We ran PBEsol on B2 RhAl in Pm-3m (remark: doubtful: it includes the strain energy of another functional's geometry) and found that its formation energy is -1.06 eV/atom. Measurements on it find a formation enthalpy of -212.7 kJ/mol (powder, direct synthesis calorimetry).
When a neutral Ta vacancy in TaW2Mo2N5 in P-6m2 (40-atom cell, from the pure elements) is calculated with PBE, the formation energy is 1.24 eV.